First-principles data

PBEsol run on ZrTiPt2Si2 (space group R3m), neutral missing Pt atom (v_Pt) (next to 4 Si, 3 Ti and 1 Zr), 24-atom supercell finished: theoretical widest DOS gap near the Fermi level EF = 0.755 eV, theoretical highest occupied to lowest unoccupied eigenvalue gap = 0.755 eV
rigid-ion Morse (force field) run on tin dioxide (space group P42/nmc) finished: cell volume per atom = 12 Å³/atom; vs observed: SnO2 (P42/mnm): volume 11.92 Å³/atom (diffraction)
HSE06 run on CaAl2Po4 (space group I422) finished: cell volume per atom = 34 Å³/atom
HSE06 run on cadmium stannate (space group Pbam), Ni dopant on a Sn site (Ni_Sn), substitution level 1/4 finished: unit-cell edge length a = 5.537 Å, cell length b = 9.887 Å, c lattice constant = 3.139 Å, avg. dopant–NN distance (6 neighbors) = 1.911 Å, relative change in volume per atom = -3.076 %
r2SCAN+rVV10 run on gamma-GaSe (space group R3m), Mo substituting for Se (site 2 of 2), 1 in 14 finished: energy of substitution = 5.2 eV
r2SCAN+D3(BJ)-ATM run on YSeO3F(010) slab (space group P21/m), film thickness 10.5 Å finished: specific surface energy = 0.6 J/m²
r2SCAN run on ordered Sr1.25Ca0.75Si (space group Pm), neutral missing Sr atom (v_Sr) (site 1 of 5), 24-atom supercell finished: total spin magnetic moment of the cell = 1.998 μB
GAM run on Au7AgIn2Sb2 (space group C2/m) finished: density of electronic states g(E) within roughly 0.4 eV on either side of the Fermi level = 0.410 states/eV per atom
PBEsol run on ordered InTe0.75S0.25, nanosheet (remark: doubtful) finished: CBM depth below vacuum = 4.3 eV
HSEsol run on In2ZrTe3(010) slab (space group C2/m), film thickness 12.8 Å (remark: doubtful: it includes the strain energy of another functional's geometry) finished: specific surface energy = 0.5 J/m²
HISS run on HfPdNiAl(11-20) slab (space group P-6m2), film thickness 10.4 Å finished: density of electronic states g(E) within roughly 0.2 eV on either side of the Fermi level = 0.384 states/eV per atom
PBEsol run on Mn2CoIn (space group F-43m), Pb substituting for In, 1 in 8 (remark: doubtful) finished: density of electronic states g(E) within roughly 0.4 eV on either side of the Fermi level = 0.813 states/eV per atom, spin polarisation of the electronic states near the Fermi level = 15.06 %, total spin magnetic moment of the cell = 16.25 μB, maximum site-projected spin moment = 3.125 μB
r2SCAN run on ScMn3Ni8 (space group P3m1), Fe dopant on a Mn site (Fe_Mn) (next to 3 Mn, 12 Ni and 1 Sc), substitution level 1/9 finished: density of electronic states g(E) within roughly 0.4 eV on either side of the Fermi level = 0.799 states/eV per atom, spin polarisation of the electronic states near the Fermi level = -51.45 %, total spin magnetic moment of the cell = 47 μB, maximum site-projected spin moment = 4.012 μB
r2SCAN run on Ti3MnFe2 (space group P4/mmm), neutral Ti vacancy (next to 8 Fe), 24-atom cell (remark: doubtful) finished: density of electronic states g(E) within roughly 0.4 eV on either side of the Fermi level = 0.745 states/eV per atom, spin polarisation of the electronic states near the Fermi level = -45.29 %, maximum site-projected spin moment = 2.051 μB
HSE12 run on KLiTlSb (space group R3m) finished: theoretical energy band gap = 0.8 eV
r2SCAN run on FeSO4 (space group Pnma), neutral H interstitial, 48-atom cell finished: maximum host-atom displacement = 0.231 Å